| Compound | Symmetry | Case | Theory | Remark | Result | experiment |
|---|---|---|---|---|---|---|
| GaAl4As2N3 | C2 | - | r2SCAN | - | calculated smallest direct gap 1.861 eV | - |
| tetragonal GeHg2P4Sn | I-4 | on the lattice of Hg2SnSiP4 | HSE06 | - | calculated smallest direct gap 0.771 eV | - |
| 2-MnP4 | - | -2% biaxial strain in the (010) plane | DD-RSH-CAM | - | calculated smallest direct gap 1.878 eV | unstrained MnP4 (monoclinic 8-layer (8L), C2/c): band gap = 0.28 eV (single crystal, thermal gap, twice the resistivity activation energy, resistivity vs temperature) |
| In2Ga2AlAs5 | I-4m2 | - | MS1 | - | calculated smallest direct gap 0.529 eV | - |
| trigonal HMgPRa | P3m1 | +1% biaxial strain in the (0001) plane | HSEsol | - | calculated smallest direct gap 2.919 eV; energy relative to the unstrained cell 1.502 meV/atom; mean in-plane stress, positive in tension 1.145 GPa | - |
| orthorhombic CdPSbSn | I212121 | - | TPSSh | doubtful: the gap is so narrow that the bands may be crossed or inverted | calculated smallest direct gap 0.110 eV | - |
| trigonal STe3Zn4 | P3m1 | - | r2SCAN | - | calculated smallest direct gap 0.907 eV | - |
| tetragonal Li2NaS4Ta | P-42m | +3% biaxial strain in the (001) plane | HSE06 | - | calculated smallest direct gap 4.353 eV | - |
| monoclinic O5SbV | C2/c | - | HISS | - | calculated smallest direct gap 4.571 eV | - |
| gamma-InSe | R3m | +2.25% shear strain between [1-100] and [11-20] | HSE06+D3 | - | calculated smallest direct gap 1.214 eV; energy relative to the unstrained cell 1.168 meV/atom; shear stress 0.555 GPa | unstrained InSe (rhombohedral, R3m): smallest direct gap = 1.35 eV |
| monoclinic GeMg2O6Ti | C2/m | - | WC | - | calculated smallest direct gap 2.422 eV | - |
| hexagonal GaGeK | P63/mmc | - | r2SCAN | - | calculated smallest direct gap 0.595 eV | - |
| monoclinic MgO3Sn | C2/m | - | evGW@r2SCAN | - | calculated smallest direct gap 5.174 eV | - |
| tetragonal BaMg2Sb2 | I4/mmm | - | HSE06 | - | calculated smallest direct gap 1.251 eV | - |
| trigonal ClCs3F2 | P-3m1 | - | HSE06 | - | calculated smallest direct gap 6.281 eV | - |
| AgBiO2 | C2/m | - | HSE06 | - | calculated smallest direct gap 3.257 eV | - |
| monoclinic MgS4Zn3 | Pm | - | HSE06 | - | calculated smallest direct gap 3.526 eV | Zn0.75Mg0.25S (alloy, P63mc): band gap = 3.95 eV (film, 300 K, optical transmission) |
| rhombohedral HgMgO2 | R-3m | at 16 GPa | evGW0@r2SCAN | - | calculated smallest direct gap 3.425 eV | - |
| monoclinic C2N2Se2Sr | C2/c | - | DD-RSH-CAM | - | calculated smallest direct gap 5.806 eV | - |
| tetragonal B3N2P | I-4m2 | at 12 GPa | DSH | - | calculated smallest direct gap 2.623 eV | - |
| monoclinic Ga2InN5Sc2 | C2/m | - | TASK | - | calculated smallest direct gap 2.979 eV | - |
| monoclinic HfS4Zr | P2/m | -2.4% biaxial strain in the (001) plane | LDA | - | calculated smallest direct gap 0.779 eV | - |
| monoclinic Y2O3 | C2/m | +2.25% uniaxial strain along [100] | HSE06 | - | calculated smallest direct gap 5.823 eV; energy relative to the unstrained cell 2.934 meV/atom; uniaxial stress, positive in tension 3.070 GPa | unstrained Y2O3 (Ia-3): band gap = 5.6 eV (approximate) |
| rhombohedral GeMgO6Sc2 | R3 | on the lattice of MgSc2SnO6 | GW (G0W0 from HSE06) | - | calculated smallest direct gap 6.513 eV | - |
| K2SnCl2I4 | C2/m | - | PBE0 | - | calculated smallest direct gap 2.428 eV | - |
| orthorhombic O3ScY | Imma | at 10 GPa | HSE06 | - | calculated smallest direct gap 5.445 eV | - |
| trigonal F6Tl2Zr | P-3m1 | at 2.5 GPa | TPSSh | - | calculated smallest direct gap 5.856 eV | - |
| tetragonal C2HgN2 | I-42d | at 2 GPa | HSEsol | - | calculated smallest direct gap 6.048 eV | - |
| Na2Mg2PSb | P4mm | - | HSE06 | - | calculated smallest direct gap 1.486 eV | - |
| rhombohedral Al2HfMgO6 | R3 | on the lattice of MgGa2HfO6 | HSE06 | - | calculated smallest direct gap 6.632 eV | - |
| CsO3Cl | R3m | - | HSEsol | - | calculated smallest direct gap 7.234 eV | - |
| orthorhombic BaBr5SbSr3 | Imm2 | -0.8% biaxial strain in the (010) plane | r2SCAN | - | calculated smallest direct gap 1.697 eV | - |